Relaxed structures from a DFT study of Be on Dy's site in Dy2O3 (Ia-3)

They can include metastable forms and reference structures, such as a clean host or a free molecule. Learned potentials proposed many of the starting structures, and made any amorphous part.

A periodic cell (BeDy31O48, charge -1), relaxed in r2SCAN with forces of up to 0.22 eV/Å left:
80
Lattice="0 0 -10.5989 0 10.5989 0 10.5989 0 0" pbc="T T T"
Dy 2.63 2.954 -10.562
Dy 0.005 5.287 -10.582
Dy 7.942 7.61 -10.572
O 3.811 1.352 -9.554
O 6.774 3.915 -9.566
O 1.505 6.714 -9.55
O 8.909 9.112 -9.381
O 1.365 9.748 -9.379
O 1.062 3.823 -9.199
O 6.323 6.761 -9.225
O 4.224 9.059 -9.222
O 6.624 1.007 -9.118
O 9.348 1.716 -9.071
O 3.911 4.236 -9.106
O 9.253 6.319 -9.085
Dy 10.565 8.051 -8.387
Dy 5.31 2.632 -8.305
Dy 2.969 0.012 -7.983
Dy 8.312 0.048 -7.988
Dy 7.62 5.269 -7.959
Dy 2.297 5.321 -7.939
Dy 10.57 2.655 -7.596
Dy 5.321 7.945 -7.606
O 1.374 1.032 -6.791
O 9.227 4.277 -6.75
O 3.941 6.342 -6.794
O 6.678 9.558 -6.794
O 4.238 1.484 -6.696
O 6.353 3.783 -6.668
O 1.045 6.835 -6.685
O 9.621 9.131 -6.658
O 3.782 9.222 -6.364
O 1.517 3.963 -6.313
O 6.818 6.66 -6.349
O 9.14 1.385 -6.245
Dy 10.597 0.011 -5.278
Dy 2.653 2.311 -5.312
Dy 7.971 2.994 -5.264
Dy 0.004 5.332 -5.291
Dy 5.314 5.291 -5.303
Dy 2.646 7.606 -5.298
Dy 7.979 8.304 -5.323
Dy 5.306 10.591 -5.325
O 6.771 1.369 -4.276
O 3.815 3.916 -4.262
O 9.12 6.699 -4.227
O 1.518 9.222 -4.216
O 6.332 9.068 -3.971
O 1.09 1.503 -3.89
O 9.587 3.821 -3.898
O 4.249 6.765 -3.938
O 3.935 1.043 -3.824
O 6.685 4.259 -3.788
O 1.369 6.364 -3.766
O 9.229 9.543 -3.8
Dy 5.305 2.634 -2.996
Dy 10.596 7.987 -2.94
Dy 7.595 0.007 -2.653
Dy 2.982 5.259 -2.654
Dy 2.344 10.594 -2.679
Dy 8.317 5.305 -2.63
Dy 10.569 2.599 -2.278
Dy 5.324 7.918 -2.338
O 9.056 1.229 -1.686
O 1.391 4.195 -1.461
O 6.665 6.311 -1.506
O 3.943 9.506 -1.526
O 6.249 1.445 -1.383
O 4.231 3.763 -1.369
O 9.579 6.812 -1.347
O 1.088 9.188 -1.313
O 3.811 6.628 -1.076
O 6.787 9.195 -1.065
O 9.114 3.971 -1.011
O 1.47 1.171 -0.896
Be 1.022 10.382 -0.218
Dy 7.978 2.281 -0.02
Dy 5.306 5.259 -0.011
Dy 2.715 8.23 -0.025
Dy 5.314 10.571 -0.007

A periodic cell (BeDy31O48, charge +1), relaxed in r2SCAN with forces of up to 0.47 eV/Å left:
80
Lattice="0 0 -10.5989 0 10.5989 0 10.5989 0 0" pbc="T T T"
Dy 5.337 0.004 -10.587
Dy 8.028 2.255 -10.571
Dy 2.627 2.98 -10.571
Dy 7.891 7.576 -10.586
O 0.626 9.652 -10.461
O 6.82 3.906 -9.559
O 3.844 1.384 -9.535
O 1.466 6.78 -9.53
O 9.795 1.345 -9.381
O 8.762 8.989 -9.262
O 1.06 3.855 -9.224
O 6.284 6.757 -9.219
O 4.129 9.116 -9.177
O 6.717 1.056 -9.089
O 3.927 4.261 -9.091
O 9.226 6.25 -9.102
Dy 10.429 7.895 -8.365
Dy 5.341 2.682 -8.304
Dy 2.302 5.337 -7.939
Dy 7.597 5.276 -7.936
Dy 8.309 10.571 -7.943
Dy 3.139 0.111 -7.834
Dy 0.041 2.611 -7.652
Dy 5.318 7.946 -7.581
O 1.42 0.977 -6.826
O 9.241 4.219 -6.823
O 3.923 6.371 -6.773
O 6.351 3.799 -6.663
O 1.016 6.81 -6.679
O 6.683 9.574 -6.747
O 4.306 1.491 -6.645
O 9.638 9.103 -6.63
O 1.511 3.903 -6.36
O 9.18 1.378 -6.347
O 6.805 6.68 -6.337
O 3.824 9.251 -6.289
Dy 2.675 2.329 -5.265
Dy 7.975 2.969 -5.306
Dy 0.002 5.286 -5.324
Dy 5.31 5.302 -5.289
Dy 2.634 7.62 -5.274
Dy 7.979 8.299 -5.298
Dy 0.026 10.592 -5.274
Dy 5.353 10.582 -5.214
O 6.855 1.351 -4.2
O 3.827 3.917 -4.249
O 9.12 6.676 -4.239
O 1.528 9.235 -4.09
O 1.085 1.525 -3.912
O 9.549 3.805 -3.935
O 4.242 6.79 -3.923
O 6.394 9.093 -3.893
O 6.684 4.242 -3.812
O 1.364 6.333 -3.8
O 9.255 9.547 -3.797
O 3.939 1.06 -3.75
Dy 5.345 2.647 -2.96
Dy 10.554 7.911 -2.984
Dy 2.994 5.276 -2.662
Dy 8.284 5.286 -2.653
Dy 2.3 0.087 -2.578
Dy 7.69 10.575 -2.583
Dy 10.593 2.669 -2.305
Dy 5.309 7.944 -2.325
O 1.38 4.246 -1.499
O 6.632 6.312 -1.528
O 3.923 9.56 -1.473
O 9.352 0.988 -1.387
O 4.237 3.766 -1.365
O 9.547 6.795 -1.361
O 6.408 1.48 -1.337
O 1.025 9.133 -1.245
O 9.109 3.919 -1.042
O 3.791 6.662 -1.044
O 6.777 9.208 -1.038
O 1.339 1.386 -0.93
Be 10.551 0.676 -0.185
Dy 0.005 5.294 -0.022
Dy 5.306 5.256 -0.007
Dy 2.731 8.238 -0.032

A periodic cell (BeDy31O48, charge +3), relaxed in r2SCAN with forces of up to 0.47 eV/Å left:
80
Lattice="0 0 -10.5989 0 10.5989 0 10.5989 0 0" pbc="T T T"
Dy 0.014 5.289 -10.588
Dy 8.048 2.259 -10.513
Dy 2.69 3.019 -10.525
Dy 2.76 8.271 -10.487
Be 10.397 10.423 -9.727
O 3.799 1.355 -9.607
O 6.863 3.879 -9.567
O 1.509 6.69 -9.557
O 9.205 9.294 -9.567
O 1.219 9.676 -9.313
O 9.725 1.245 -9.231
O 1.049 3.807 -9.232
O 6.365 6.798 -9.243
O 4.249 9.092 -9.215
O 6.7 1.026 -9.103
O 3.928 4.23 -9.132
O 9.246 6.363 -9.126
Dy 5.327 2.64 -8.298
Dy 0.008 7.934 -8.31
Dy 2.953 0.019 -7.971
Dy 7.63 5.292 -7.963
Dy 2.32 5.299 -7.943
Dy 8.279 10.558 -7.903
Dy 0.03 2.589 -7.637
Dy 5.301 7.909 -7.599
O 9.242 4.202 -6.853
O 1.379 1.002 -6.776
O 3.927 6.327 -6.779
O 6.659 9.512 -6.794
O 4.246 1.467 -6.722
O 6.347 3.788 -6.691
O 1.064 6.8 -6.68
O 9.567 9.08 -6.661
O 1.507 3.901 -6.376
O 6.802 6.647 -6.353
O 3.758 9.227 -6.354
O 9.122 1.336 -6.341
Dy 0.007 5.267 -5.384
Dy 2.688 2.332 -5.34
Dy 7.949 2.969 -5.342
Dy 5.312 5.277 -5.304
Dy 2.669 7.584 -5.285
Dy 7.924 8.266 -5.329
Dy 5.304 10.586 -5.344
Dy 10.594 10.587 -5.296
O 6.815 1.338 -4.268
O 9.108 6.649 -4.272
O 3.845 3.895 -4.237
O 1.503 9.182 -4.07
O 9.549 3.817 -3.975
O 1.099 1.515 -3.935
O 4.26 6.77 -3.912
O 6.335 9.1 -3.919
O 3.966 1.038 -3.808
O 6.7 4.236 -3.809
O 1.363 6.273 -3.819
O 9.223 9.515 -3.807
Dy 10.506 7.814 -3.12
Dy 5.372 2.649 -2.98
Dy 2.399 0.062 -2.779
Dy 3.028 5.268 -2.653
Dy 8.268 5.272 -2.652
Dy 7.583 10.51 -2.711
Dy 0.033 2.789 -2.428
Dy 5.278 7.925 -2.297
O 9.502 0.939 -1.509
O 1.418 4.176 -1.496
O 6.708 6.362 -1.498
O 3.779 9.531 -1.454
O 6.539 1.485 -1.365
O 4.28 3.755 -1.357
O 9.638 6.848 -1.372
O 9.134 3.875 -1.082
O 6.755 9.22 -1.056
O 0.097 0.236 -0.977
O 1.253 1.178 -1.05
O 3.822 6.661 -1.009
Dy 5.34 0.026 -0.005
Dy 5.36 5.276 -0.015
Dy 7.979 7.652 0

A periodic cell (BeDy31O48, atomic moments summing to 0.8 μB), relaxed in r2SCAN with forces of up to 0.17 eV/Å left:
80
Lattice="0 0 -10.5989 0 10.5989 0 10.5989 0 0" pbc="T T T"
Dy 2.629 2.95 -10.567
Dy 0.007 5.294 -10.586
Dy 7.927 7.593 -10.598
O 3.817 1.354 -9.556
O 6.783 3.915 -9.564
O 1.503 6.708 -9.551
O 8.917 9.12 -9.39
O 1.356 9.748 -9.369
O 1.05 3.814 -9.203
O 6.325 6.761 -9.23
O 4.234 9.069 -9.227
O 6.641 1.021 -9.111
O 9.372 1.661 -9.096
O 3.905 4.232 -9.108
O 9.255 6.355 -9.081
Dy 0.001 8.047 -8.374
Dy 5.305 2.64 -8.298
Dy 2.972 0.013 -7.981
Dy 8.285 0.015 -7.958
Dy 7.615 5.284 -7.954
Dy 2.303 5.32 -7.941
Dy 0.009 2.668 -7.578
Dy 5.311 7.941 -7.606
O 1.377 1.034 -6.787
O 9.234 4.272 -6.766
O 3.937 6.34 -6.792
O 6.675 9.552 -6.791
O 4.239 1.485 -6.693
O 6.359 3.79 -6.672
O 1.044 6.839 -6.693
O 9.612 9.124 -6.662
O 3.783 9.223 -6.367
O 9.134 1.387 -6.292
O 1.512 3.957 -6.317
O 6.814 6.664 -6.35
Dy 0.001 0.008 -5.28
Dy 2.658 2.309 -5.303
Dy 7.966 2.998 -5.274
Dy 0.002 5.338 -5.292
Dy 5.313 5.293 -5.302
Dy 2.646 7.608 -5.297
Dy 7.976 8.293 -5.317
Dy 5.299 10.59 -5.32
O 6.781 1.366 -4.278
O 3.818 3.917 -4.263
O 9.12 6.699 -4.225
O 1.51 9.229 -4.22
O 6.338 9.072 -3.962
O 1.081 1.502 -3.888
O 9.588 3.816 -3.902
O 4.247 6.769 -3.937
O 3.936 1.042 -3.818
O 6.688 4.255 -3.794
O 1.367 6.365 -3.767
O 9.229 9.553 -3.796
Dy 5.306 2.639 -3
Dy 10.597 7.99 -2.936
Dy 2.336 0 -2.674
Dy 2.983 5.261 -2.657
Dy 7.586 10.588 -2.662
Dy 8.313 5.302 -2.638
Dy 10.58 2.617 -2.282
Dy 5.317 7.917 -2.339
O 9.069 1.214 -1.65
O 1.385 4.198 -1.463
O 6.665 6.312 -1.506
O 3.946 9.516 -1.52
O 6.279 1.453 -1.385
O 4.231 3.757 -1.369
O 9.575 6.805 -1.35
O 1.081 9.194 -1.303
O 3.81 6.629 -1.074
O 6.793 9.198 -1.06
O 9.11 3.961 -1.013
O 1.445 1.172 -0.882
Be 1.018 10.38 -0.205
Dy 7.947 2.294 -0.03
Dy 5.298 5.257 -0.01
Dy 2.716 8.232 -0.024
Dy 5.309 10.576 -0.006

A periodic cell (BeDy31O48, charge +2, atomic moments summing to 0.9 μB), relaxed in r2SCAN with forces of up to 0.73 eV/Å left:
80
Lattice="0 0 -10.5989 0 10.5989 0 10.5989 0 0" pbc="T T T"
Dy 5.318 0.014 -10.586
Dy 7.992 2.282 -10.583
Dy 2.629 2.989 -10.563
O 0.516 9.711 -10.523
O 3.824 1.38 -9.53
O 6.816 3.91 -9.548
O 1.468 6.8 -9.505
O 9.773 1.382 -9.406
O 9.018 9.079 -9.407
O 1.062 3.872 -9.221
O 6.312 6.793 -9.226
O 4.109 9.106 -9.171
O 6.718 1.043 -9.097
O 3.933 4.262 -9.094
O 9.217 6.284 -9.088
Dy 5.339 2.675 -8.298
Dy 10.473 7.826 -8.278
Dy 8.344 10.586 -7.967
Dy 2.324 5.323 -7.924
Dy 7.593 5.28 -7.929
Dy 3.136 0.105 -7.828
Dy 0.039 2.626 -7.661
Dy 5.309 7.942 -7.577
O 1.404 0.967 -6.839
O 9.244 4.227 -6.823
O 3.924 6.37 -6.759
O 6.698 9.571 -6.787
O 6.351 3.797 -6.662
O 4.296 1.488 -6.649
O 1.038 6.795 -6.647
O 9.61 9.101 -6.648
O 9.166 1.37 -6.384
O 1.511 3.894 -6.366
O 6.801 6.681 -6.335
O 3.825 9.248 -6.285
Dy 2.672 2.329 -5.273
Dy 7.969 2.968 -5.312
Dy 0.011 5.267 -5.312
Dy 5.311 5.298 -5.286
Dy 7.962 8.305 -5.303
Dy 0.017 10.596 -5.275
Dy 2.653 7.618 -5.25
Dy 5.359 10.586 -5.232
O 6.851 1.353 -4.206
O 3.822 3.912 -4.249
O 9.126 6.68 -4.249
O 1.519 9.236 -4.072
O 1.077 1.525 -3.915
O 9.544 3.803 -3.938
O 4.253 6.785 -3.909
O 6.388 9.104 -3.893
O 3.929 1.05 -3.751
O 6.685 4.244 -3.809
O 1.367 6.33 -3.788
O 9.247 9.553 -3.802
Dy 5.341 2.648 -2.967
Dy 10.536 7.897 -3.02
Dy 3.001 5.266 -2.66
Dy 8.278 5.289 -2.66
Dy 2.302 0.102 -2.596
Dy 7.681 10.587 -2.587
Dy 10.586 2.69 -2.323
Dy 5.315 7.95 -2.325
O 1.38 4.247 -1.491
O 6.657 6.334 -1.516
O 3.88 9.544 -1.468
O 9.328 1.032 -1.404
O 4.244 3.769 -1.36
O 9.564 6.814 -1.362
O 6.381 1.48 -1.338
O 0.963 9.125 -1.159
O 9.107 3.94 -1.043
O 3.813 6.65 -1.033
O 6.773 9.22 -1.019
O 1.305 1.373 -0.898
Be 10.474 0.792 -0.214
Dy 0.003 5.294 -0.02
Dy 5.326 5.254 -0.003
Dy 7.917 7.588 -0.011
Dy 2.774 8.191 -0.02

A periodic cell (BeDy31O48, charge -1), relaxed in r2SCAN with forces of up to 0.15 eV/Å left:
80
Lattice="0 0 -10.5989 0 10.5989 0 10.5989 0 0" pbc="T T T"
Dy 5.288 0.011 -10.573
Dy 0.009 5.303 -10.595
Dy 5.307 5.322 -10.597
Dy 0.065 0.039 -10.538
Dy 2.715 8.312 -10.537
O 3.983 1.534 -9.785
O 6.807 3.933 -9.578
O 1.505 6.682 -9.54
O 4.486 8.901 -9.455
O 9.163 9.236 -9.538
O 9.572 1.493 -9.199
O 1.041 3.797 -9.224
O 6.388 6.783 -9.209
O 6.72 1.034 -9.101
O 3.924 4.313 -9.102
O 9.25 6.352 -9.107
O 1.514 9.578 -8.821
Dy 5.272 2.615 -8.326
Dy 0.017 7.94 -8.259
Dy 2.301 5.289 -7.952
Dy 7.614 5.3 -7.958
Dy 8.296 10.591 -7.94
Dy 5.242 7.996 -7.678
Dy 0.053 2.599 -7.602
Be 2.281 10.19 -7.506
O 1.473 0.824 -6.822
O 9.268 4.219 -6.818
O 3.902 6.39 -6.808
O 6.616 9.559 -6.815
O 6.394 3.86 -6.694
O 1.022 6.761 -6.655
O 9.526 9.077 -6.652
O 3.427 9.376 -6.606
O 4.432 1.733 -6.525
O 1.503 3.876 -6.35
O 6.782 6.686 -6.355
O 9.146 1.356 -6.338
Dy 5.228 0.06 -5.389
Dy 2.697 2.274 -5.333
Dy 7.935 2.987 -5.332
Dy 5.289 5.304 -5.341
Dy 10.594 5.271 -5.289
Dy 2.614 7.638 -5.33
Dy 7.902 8.285 -5.297
Dy -0.001 10.569 -5.267
O 6.768 1.362 -4.312
O 3.79 3.938 -4.264
O 9.095 6.663 -4.251
O 1.485 9.215 -4.202
O 4.243 6.836 -3.963
O 6.306 9.128 -3.954
O 1.022 1.487 -3.941
O 9.534 3.788 -3.93
O 3.907 1.028 -3.794
O 6.665 4.259 -3.826
O 1.36 6.36 -3.82
O 9.221 9.532 -3.792
Dy 5.296 2.651 -3.012
Dy 10.592 7.946 -2.959
Dy 7.602 0.008 -2.667
Dy 2.995 5.324 -2.667
Dy 2.3 0.004 -2.624
Dy 8.28 5.29 -2.649
Dy 0.006 2.646 -2.307
Dy 5.293 7.981 -2.31
O 9.267 1.012 -1.458
O 1.363 4.28 -1.531
O 6.676 6.358 -1.498
O 3.919 9.572 -1.525
O 6.398 1.519 -1.416
O 4.276 3.851 -1.408
O 9.547 6.784 -1.367
O 1.037 9.116 -1.295
O 3.792 6.688 -1.058
O 6.844 9.227 -1.098
O 1.5 1.399 -1.043
O 9.113 3.922 -1.046
Dy 7.953 2.297 0.001
Dy 2.695 3.017 -0.016
Dy 7.956 7.628 0.001

A periodic cell (BeDy31O48, charge +1), relaxed in r2SCAN with forces of up to 0.28 eV/Å left:
80
Lattice="0 0 -10.5989 0 10.5989 0 10.5989 0 0" pbc="T T T"
Dy 7.909 2.337 -10.595
Dy 5.271 5.307 -10.594
O 4.024 1.598 -9.913
O 6.747 3.93 -9.567
O 1.425 6.771 -9.524
O 9.279 9.223 -9.538
O 9.557 1.498 -9.251
O 1.012 3.834 -9.23
O 6.262 6.892 -9.227
O 4.054 9.138 -9.157
O 6.698 1.011 -9.109
O 3.89 4.305 -9.097
O 9.159 6.328 -9.069
O 2.739 9.799 -8.743
Dy 5.203 2.563 -8.343
Dy 10.485 7.803 -8.227
Dy 8.314 10.585 -7.951
Dy 2.282 5.296 -7.946
Dy 7.536 5.257 -7.938
Dy 0.04 2.601 -7.623
Dy 5.25 7.957 -7.537
Be 2.977 0.007 -7.216
O 1.512 0.757 -6.837
O 4.097 1.297 -6.819
O 9.215 4.217 -6.848
O 3.882 6.368 -6.779
O 6.669 9.54 -6.806
O 6.291 3.757 -6.68
O 1.005 6.75 -6.65
O 9.53 9.058 -6.665
O 9.158 1.345 -6.364
O 1.483 3.86 -6.37
O 6.747 6.667 -6.35
O 3.699 9.313 -6.309
Dy 5.287 0.002 -5.342
Dy 2.652 2.251 -5.34
Dy 7.933 2.969 -5.334
Dy 5.263 5.272 -5.313
Dy 10.581 5.261 -5.292
Dy 2.615 7.627 -5.294
Dy 7.93 8.273 -5.288
Dy 0.032 10.545 -5.31
O 6.777 1.373 -4.292
O 3.775 3.9 -4.293
O 9.093 6.655 -4.253
O 1.482 9.212 -4.176
O 1.04 1.495 -3.97
O 9.513 3.792 -3.949
O 4.236 6.798 -3.939
O 6.32 9.11 -3.946
O 3.926 1.047 -3.822
O 6.652 4.255 -3.826
O 1.339 6.341 -3.816
O 9.217 9.531 -3.802
Dy 5.287 2.661 -2.997
Dy 10.574 7.934 -2.971
Dy 7.589 0.001 -2.692
Dy 2.978 5.302 -2.691
Dy 8.253 5.295 -2.658
Dy 2.323 0.018 -2.648
Dy 10.594 2.686 -2.359
Dy 5.299 7.953 -2.33
O 9.222 1.051 -1.518
O 1.328 4.302 -1.535
O 6.661 6.362 -1.479
O 3.924 9.532 -1.49
O 6.37 1.499 -1.404
O 4.246 3.876 -1.422
O 9.522 6.797 -1.356
O 1.023 9.124 -1.285
O 1.462 1.409 -1.083
O 9.09 3.927 -1.057
O 3.766 6.693 -1.055
O 6.821 9.235 -1.063
Dy 10.526 0.118 -0.12
Dy 2.639 8.252 -0.07
Dy 5.287 0.076 -0.033
Dy 2.649 3.038 -0.038
Dy 10.563 5.287 -0.017
Dy 7.928 7.633 -0.011

A periodic cell (BeDy31O48, charge +3), relaxed in r2SCAN with forces of up to 0.58 eV/Å left:
80
Lattice="0 0 -10.5989 0 10.5989 0 10.5989 0 0" pbc="T T T"
Dy 7.927 2.363 -10.586
Dy 5.259 5.25 -10.593
O 3.67 1.097 -9.569
O 6.735 3.922 -9.538
O 1.452 6.822 -9.503
O 9.248 9.201 -9.541
O 9.553 1.483 -9.263
O 6.185 6.901 -9.253
O 1.007 3.851 -9.245
O 4.06 9.312 -9.241
O 6.644 1.021 -9.141
O 3.883 4.102 -9.094
O 9.134 6.307 -9.094
O 3.124 10.491 -8.938
Dy 5.275 2.579 -8.223
Dy 10.441 7.769 -8.219
Dy 2.294 5.285 -7.943
Dy 7.536 5.265 -7.934
Dy 8.304 10.583 -7.95
Dy 0.028 2.611 -7.625
Dy 5.255 7.98 -7.552
Be 3.037 0.171 -7.015
O 1.552 0.802 -6.817
O 9.203 4.222 -6.849
O 3.889 6.382 -6.813
O 6.648 9.561 -6.804
O 4.129 1.372 -6.704
O 6.289 3.748 -6.682
O 1.007 6.736 -6.66
O 9.531 9.073 -6.681
O 9.167 1.347 -6.376
O 1.477 3.874 -6.378
O 6.728 6.691 -6.379
O 3.629 9.372 -6.402
Dy 2.626 2.312 -5.274
Dy 7.953 2.967 -5.327
Dy 5.266 5.296 -5.311
Dy 10.576 5.262 -5.296
Dy 2.597 7.628 -5.313
Dy 7.94 8.272 -5.307
Dy 0.042 10.546 -5.318
Dy 5.292 10.588 -5.292
O 6.777 1.366 -4.298
O 3.789 3.921 -4.276
O 9.09 6.658 -4.266
O 1.489 9.206 -4.187
O 4.222 6.797 -3.957
O 1.035 1.483 -3.943
O 9.52 3.786 -3.944
O 6.337 9.094 -3.946
O 3.925 1.051 -3.795
O 6.655 4.261 -3.845
O 1.347 6.324 -3.814
O 9.231 9.534 -3.817
Dy 5.291 2.668 -3.016
Dy 10.575 7.921 -2.987
Dy 2.323 0.004 -2.659
Dy 7.625 0.003 -2.744
Dy 2.964 5.277 -2.697
Dy 8.257 5.292 -2.672
Dy 10.576 2.673 -2.36
Dy 5.315 7.905 -2.369
O 9.198 1.064 -1.532
O 1.351 4.253 -1.485
O 6.644 6.319 -1.47
O 3.969 9.51 -1.512
O 6.354 1.512 -1.398
O 4.208 3.768 -1.37
O 9.514 6.801 -1.366
O 1.048 9.095 -1.284
O 9.095 3.938 -1.052
O 3.766 6.644 -1.076
O 6.85 9.23 -1.082
O 1.458 1.365 -1.049
Dy 2.669 8.203 -0.154
Dy 5.446 10.597 -0.154
Dy 10.466 0.077 -0.149
Dy 2.545 3.014 -0.045
Dy 10.553 5.306 -0.027
Dy 7.918 7.597 -0.013

A periodic cell (BeDy31O48, atomic moments summing to 0.8 μB), relaxed in r2SCAN with forces of up to 0.21 eV/Å left:
80
Lattice="0 0 -10.5989 0 10.5989 0 10.5989 0 0" pbc="T T T"
Dy 7.949 2.307 -10.586
Dy 5.276 5.304 -10.595
Dy 10.591 5.286 -10.595
O 3.96 1.493 -9.791
O 6.76 3.914 -9.557
O 1.495 6.643 -9.563
O 9.098 9.23 -9.555
O 4.401 8.913 -9.387
O 9.574 1.49 -9.211
O 1.038 3.791 -9.22
O 6.329 6.818 -9.206
O 1.323 9.46 -9.204
O 6.698 1.028 -9.091
O 3.916 4.273 -9.09
O 9.206 6.335 -9.109
Dy 5.236 2.578 -8.324
Dy 10.595 7.932 -8.289
Dy 2.303 5.298 -7.96
Dy 7.592 5.272 -7.96
Dy 8.31 10.595 -7.947
Dy 0.071 2.594 -7.606
Dy 5.275 7.99 -7.59
Be 3.019 0.201 -6.916
O 9.245 4.21 -6.846
O 3.914 6.399 -6.799
O 6.662 9.567 -6.78
O 1.577 0.847 -6.744
O 4.129 1.396 -6.693
O 6.318 3.773 -6.675
O 1.036 6.779 -6.675
O 9.549 9.086 -6.669
O 6.795 6.668 -6.359
O 3.642 9.409 -6.422
O 9.181 1.36 -6.341
O 1.496 3.897 -6.346
Dy 5.331 0.016 -5.281
Dy 7.961 2.986 -5.326
Dy 5.305 5.312 -5.314
Dy 10.587 5.293 -5.315
Dy 2.624 7.639 -5.324
Dy 7.95 8.279 -5.303
Dy 0.034 10.558 -5.297
Dy 2.649 2.352 -5.233
O 6.802 1.375 -4.287
O 3.819 3.953 -4.258
O 9.1 6.66 -4.264
O 1.507 9.224 -4.229
O 4.247 6.83 -3.961
O 1.037 1.51 -3.94
O 9.546 3.803 -3.943
O 6.331 9.109 -3.947
O 3.943 1.076 -3.793
O 6.682 4.262 -3.826
O 1.37 6.352 -3.846
O 9.235 9.538 -3.812
Dy 5.321 2.674 -2.975
Dy 0 7.94 -2.989
Dy 7.626 0.001 -2.65
Dy 2.987 5.327 -2.662
Dy 8.286 5.297 -2.652
Dy 2.318 0.01 -2.636
Dy 10.589 2.657 -2.313
Dy 5.294 7.954 -2.311
O 9.23 1.046 -1.495
O 1.357 4.277 -1.527
O 6.667 6.338 -1.488
O 3.926 9.557 -1.52
O 6.39 1.505 -1.398
O 4.256 3.843 -1.397
O 9.553 6.792 -1.372
O 1.031 9.121 -1.396
O 1.48 1.39 -1.065
O 3.796 6.674 -1.069
O 6.821 9.219 -1.088
O 9.093 3.923 -1.048
Dy 0.016 0.017 -0.003
Dy 5.295 0.027 -0.008
Dy 2.659 2.996 -0.021
Dy 7.948 7.613 -0.01
Dy 2.629 8.293 -0.006

A periodic cell (BeDy31O48, charge +2, atomic moments summing to 0.9 μB), relaxed in r2SCAN with forces of up to 0.63 eV/Å left:
80
Lattice="0 0 -10.5989 0 10.5989 0 10.5989 0 0" pbc="T T T"
Dy 7.894 2.326 -10.592
Dy 5.278 5.268 -10.589
O 3.646 1.241 -9.562
O 6.73 3.894 -9.545
O 1.446 6.816 -9.5
O 9.249 9.206 -9.531
O 4.397 8.871 -9.433
O 9.538 1.484 -9.25
O 1.006 3.852 -9.242
O 6.322 6.773 -9.214
O 6.625 1.017 -9.109
O 3.886 4.155 -9.104
O 9.171 6.299 -9.079
O 2.937 0.155 -8.954
Dy 5.27 2.602 -8.236
Dy 10.451 7.778 -8.218
Dy 2.295 5.297 -7.941
Dy 7.551 5.253 -7.935
Dy 8.295 10.583 -7.941
Dy 0.028 2.61 -7.62
Dy 5.253 7.974 -7.613
Be 3.032 0.206 -7.165
O 1.52 0.834 -6.81
O 9.219 4.21 -6.823
O 3.895 6.371 -6.806
O 6.649 9.547 -6.802
O 4.124 1.392 -6.727
O 6.293 3.743 -6.674
O 1.012 6.75 -6.654
O 9.529 9.072 -6.671
O 3.615 9.383 -6.475
O 9.153 1.346 -6.365
O 1.481 3.885 -6.374
O 6.772 6.654 -6.352
Dy 2.625 2.301 -5.285
Dy 7.945 2.963 -5.314
Dy 5.276 5.3 -5.309
Dy 10.58 5.27 -5.289
Dy 2.612 7.647 -5.329
Dy 7.927 8.271 -5.298
Dy 0.028 10.552 -5.305
Dy 5.267 10.581 -5.325
O 6.76 1.356 -4.299
O 3.788 3.917 -4.276
O 9.099 6.664 -4.248
O 1.487 9.212 -4.193
O 4.227 6.808 -3.963
O 1.019 1.495 -3.943
O 9.518 3.793 -3.936
O 6.317 9.098 -3.946
O 3.91 1.045 -3.816
O 6.653 4.249 -3.824
O 1.353 6.345 -3.817
O 9.22 9.54 -3.801
Dy 5.282 2.643 -3.003
Dy 10.58 7.939 -2.968
Dy 2.97 5.292 -2.709
Dy 8.254 5.296 -2.664
Dy 7.584 10.596 -2.708
Dy 2.308 0.006 -2.649
Dy 5.303 7.92 -2.355
Dy 10.565 2.673 -2.348
O 9.199 1.048 -1.521
O 1.339 4.275 -1.507
O 6.648 6.334 -1.476
O 3.945 9.536 -1.546
O 6.324 1.476 -1.379
O 4.212 3.786 -1.377
O 9.517 6.799 -1.358
O 1.047 9.121 -1.272
O 1.458 1.396 -1.053
O 3.772 6.641 -1.087
O 6.827 9.222 -1.059
O 9.08 3.93 -1.043
Dy 10.492 0.086 -0.129
Dy 2.552 3.051 -0.056
Dy 2.73 8.21 -0.099
Dy 10.552 5.306 -0.023
Dy 7.918 7.595 -0.003
Dy 5.357 10.504 -0.039
